DFT results

compound, symmetry, theory, remark, energy of formation [eV per atom], experimental value
Mg3SnSTe2Se, Cm, HSE06 hybrid DFT, -, -0.92, -
ZrPtGe, #62, mBEEF, doubtful: it includes the strain energy of another functional's geometry, -1.14, -
Au2Ag2Ga, C2/c, PET-MAD-S 1.6 (machine-learned potential), -, -0.07, -
Rh₃BSn, #127, HSE06 hybrid DFT, doubtful: it includes the strain energy of another functional's geometry, -0.63, -
ordered AgAl₀.₅Ga₀.₅Se₂, #7, r2SCAN+SOC, doubtful: it includes the strain energy of another functional's geometry, -0.63, -
YZrBi, #129, r2SCAN meta-GGA, -, -0.71, -
La6IrSn2, P-62m, r2SCAN meta-GGA, -, -0.70, -
Li4H16As3PC4O12, P1, MACE-MPA-0+D3(BJ) (machine-learned potential), -, -1.16, -
Sc₃Ru₃Ge₂Si, #189, SevenNet-0 (machine-learned potential), -, -0.90, -
Nb₃SnC, #63, DFT (PBEsol), -, -0.44, -
La₃PdGe₃, #44, r2SCAN+D3(BJ)-ATM, doubtful: it includes the strain energy of another functional's geometry, -0.95, -
Pt₅Au, #123, PET-OMAD-S (machine-learned potential), -, 0.03, -
In₆Bi₂SbSe₃, #12, DFT-LDA, -, -0.24, -
MgAuAg₃, #63, r2SCAN+SOC, doubtful: it includes the strain energy of another functional's geometry, -0.22, -
Bi₃Sb₃Se₄S₂Te₃, #1, rev-vdW-DF2, -, -0.26, -
Ba4SrAu, P21/m, DFT-LDA, doubtful: it includes the strain energy of another functional's geometry, -0.06, -
BeAg₂SnTeS₃, #1, DFT (PBEsol), -, -0.36, -
ScAlGe, #129, HSE06 hybrid DFT, doubtful: it includes the strain energy of another functional's geometry, -0.55, -
ordered YGaI₂.₅Cl₁.₅, #1, optB86b-vdW, doubtful: it includes the strain energy of another functional's geometry, -1.58, -
Pt₅Al, #12, r2SCAN meta-GGA, -, -0.46, -
Ni₂AuSn, #139, DFT (PBEsol), -, -0.14, -
CdHg3Se4, P-43m, DFT (PBEsol), -, -0.31, -
LaRh₄Sn₆, #121, rVV10, doubtful: it includes the strain energy of another functional's geometry, -0.53, -
Pt₂Al, #62, TM, doubtful: it includes the strain energy of another functional's geometry, -0.82, "Pt2Al (Pmma): formation enthalpy = -264 kJ/mol, or -0.9121 eV/atom (quoted from the de Boer 1988 and Pretorius 1991 compilations)"